DFT results

When rhombohedral cadmium chloride (R-3m, no. 166) is calculated with LDA (VWN), the theoretical energy gap is 3.09 eV. Measurements on CdCl2 (R-3m) find a band gap of 6.4 eV (single crystal, near-normal-incidence reflectance).
When tetragonal Zn4TeSe2O (P-42m, no. 111) is calculated with TPSS, the theoretical energy gap is 0.00 eV.
We ran GLLB-SC on trigonal Ga2AlP3 (P3m1, no. 156) and found that its theoretical energy gap is 2.73 eV.
We ran GLLB-SC on a freestanding sheet of orthorhombic ordered GeS0.5Se0.5 (Pmc21, no. 26) (1 layer) and found that its theoretical energy gap is 2.14 eV. In experiments on bulk GeS0.5Se0.5 (alloy, Pnma), the band gap is 1.38 eV (polarised absorption and photoreflectance).
We ran MS2 on monoclinic Bi4Se4I3Br (Pm, no. 6) and found that its theoretical energy gap is 1.72 eV.
When YGa2AlN4 (P3m1) is calculated with revTPSS, the theoretical energy gap is 1.84 eV.
We ran HSE06@PBE on rhombohedral Zn6S4TeSe (R3, no. 146) and found that its theoretical energy gap is 2.52 eV.
When the (001) face of stolzite (lead tungstate) (14.9 Å film) is calculated with GGA-PBE, the theoretical energy gap is 3.25 eV. In experiments on bulk PbWO4 (scheelite, I41/a), the band gap is 3.9 eV.